Cu2SiTe3 (Pnma); r2SCAN+rVV10; shear modulus 20 GPa; Young's modulus 50 GPa
AlCa3O (Pm-3m), (210)-oriented surface; PBEsol; work function 2.8 eV
Mg2GeTe4 (Pnma), temperature: 900, bands: hse06, carriers: holes, doping: 19; strained cells' levels (r2SCAN, without spin-orbit coupling); holes' deformation potential 2.0 eV
FeB2P3O12 (C2); r2SCAN+U; bulk modulus 70 GPa
Mo2Li3N4 (R-3m), spin-orbit: if heavy; linear response in r2SCAN; electron-phonon coupling λ 0.44
VMgLaO5 (P2_1/c); r2SCAN+U; bulk modulus 82 GPa
Pb3SbF9 (P4/nmm); PBE0; band gap by PBE0 6.28 eV
Co2MgO4 (Fd-3m); r2SCAN+U; formation energy -1.8 eV per atom
TaC (P63/mmc); r²SCAN; density 14.44 g/cm³; energy above competing phases 18 meV/atom; cohesive energy 8.45 eV/atom; states at Fermi level 0.33 per eV per atom [lab value: TaC (NaCl type, Fm-3m): cohesive energy = 8.46 eV per atom; TaC (fcc, Fm-3m): density = 14.5 g/cm³]
L10 AuCu; r2SCAN+rVV10, from the Fermi surface; mean plasma frequency 8.81 eV
Ge2SeS (Pmc21); HSE06; theoretical band gap 1.4 eV [lab value: Ge2SeS (alloy, Pnma): band gap = 1.38 eV (polarised absorption and photoreflectance)]
CoCaN (P4_2/mmc); r²SCAN; volume 15 Å³ per atom
RuOCl2 (Immm); HSE06+D3; net magnetic moment 0.0 μB per atom
Y3LaSrGe3O13 (P6_3), (10-11)-oriented surface; r²SCAN; surface energy 1.2 J/m²
V2O5 (P4), (101)-oriented surface; r2SCAN+rVV10 (remark: may be polar); surface energy 0.5 J/m²
Sn2CdCu4AgTe4Se4 (P-42m), (112)-oriented surface; PBEsol; surface energy 0.4 J/m²